Calculated properties

The (0001) face of rhombohedral ScInO₃ (space group R-3, rhombohedral) (4.7 Å film) was studied in LDA, where its mean NN distance equals 1.992 Å, its extent of the slab's atomic coordinates along the surface normal equals 3.107 Å and its minimum nearest-neighbour distance equals 1.973 Å.
A (110)-cut slab of LaSe (about 8 Å thick) was studied in LDA, where its workfunction equals 2.79 eV.
Within PBEsol, monoclinic Mg₅S₃Se₂ (space group Cm, monoclinic) is found to have a minimum nearest-neighbour distance of 2.445 Å.
The (110) face of orthorhombic CoNiSi₂ (space group Pmm2, orthorhombic) (4.4 Å film) was studied in LDA, where its mean density of states in a window of roughly ±0.2 eV centred on E_F equals 0.804 states/eV per atom.
A (110)-cut slab of CoNiAl₂ (about 10 Å thick, with Mn for the outermost Al) was studied in r²SCAN, where its mean density of states in a window of roughly ±0.2 eV centred on E_F equals 0.520 states/eV per atom, its spin polarization near the Fermi level equals -15.61 % and its largest atomic spin magnetic moment equals 3.759 Bohr magnetons.
The (010) face of monoclinic InGa₃As₃Sb (space group Cm, monoclinic) (10.4 Å film) was studied in PBEsol, where its ionization energy equals 4.84 eV.
Within PBE+D3, the (110) face of chalcopyrite-type ZnSnSb₂ (6.7 Å film) is found to have a theoretical E_g of 0.00 eV. As measured, bulk ZnSnSb2 (chalcopyrite, I-42d) has a band gap of 0.4 eV (298 K).
Within PBE, the (100) face of orthorhombic PdPtSn₈ (space group C222, orthorhombic) (12.9 Å film) (remark: doubtful: it includes the strain energy of another functional's geometry) is found to have a surface formation energy of 0.69 J/m².
trigonal In₂AsP (space group P3m1, trigonal) was studied in PET-OMAD-S+D3(BJ) (machine-learned potential), where its average volume per atom equals 26.0 A^3/atom.
Within vdW-DF-cx, orthorhombic Mo₃VS₈ (space group Pmm2, orthorhombic) is found to have a mean density of states in a window of roughly ±0.4 eV centred on E_F of 0.243 states/eV per atom.
rhombohedral MgZnSe₂ (space group R-3m, rhombohedral) was studied in r²SCAN, where its unit cell dimension a equals 3.818 Å and its cell length c equals 18.69 Å.
The (11-20) face of trigonal CoCu₂ (space group P-3m1, trigonal) (6.2 Å film) was studied in PW91, where its net magnetization equals 0.53 μ_B/atom.
GeSb2Se2Te2 (space group R3m) was studied in HSE06, where its theoretical E_g equals 0.67 eV.
Ga4AlAs2Sb3 (space group P1) was studied in PET-MAD-S 1.6+D3(BJ) (machine-learned potential), where its average volume per atom equals 26.0 A^3/atom.
Within PBEsol, Va(Ge)⁰ in orthorhombic MgCoGeO₄ (space group Imma, orthorhombic) (28-atom cell, from the pure elements) (remark: doubtful) is found to have a formation energy of 4.56 eV.
Within r²SCAN, the (110) face of tetragonal ScInN₂ (space group P4/mmm, tetragonal) (6.8 Å film) (remark: doubtful: it includes the strain energy of another functional's geometry) is found to have a surface formation energy of 1.10 J/m².
A neutral Co-on-Si antisite in Co2ZrSi2 (space group I4/mmm) (25-atom cell, from the pure elements) was studied in MACE-MPA-0 (machine-learned potential), where its formation energy equals 2.05 eV.
Ti12Al3InN4 (space group Im-3m) was studied in optB88-vdW (remark: doubtful: it includes the strain energy of another functional's geometry), where its formation energy equals -1.04 eV/atom.
Within PBEsol, cubic CsRb₃H₄ (space group Pm-3m, cubic) is found to have a v_L (polycrystal) of 2.796 km/s, a S-wave velocity of the polycrystalline material of 1.695 km/s and a Θ_D (elastic) of 184.9 K.
Within vdW-DF-cx, the (0001) face of hcp Cu (space group P6₃/mmc, hexagonal) (10.5 Å film) (remark: doubtful: it includes the strain energy of another functional's geometry) is found to have a surface formation energy of 1.75 J/m². In the lab, Cu (Fm-3m) shows a mean surface energy of 1.65 J/m².
Within r²SCAN, Hf(V) in tetragonal LuVS₄ (space group I4₁/amd, tetragonal) (1 in 6) (remark: doubtful: it includes the strain energy of another functional's geometry) is found to have an energy of substitution of -0.39 eV.
Within PBEsol+D3(BJ), the (110) face of zinc-blende InP (space group F-43m, cubic) (8.4 Å film) is found to have an E_vac − E_CBM of 4.07 eV. When it is measured, the electron affinity is 4.4 eV ((110) face, derived from the photoelectric threshold).
Within PBEsol, the (11-20) face of trigonal CdGeN₂ (space group P3m1, trigonal) (9.9 Å film) is found to have an E_vac − E_CBM of 4.88 eV.
Hf3P2S3 (space group P-62m) was studied in PET-OMAD-S (machine-learned potential), where its formation energy equals -1.20 eV/atom.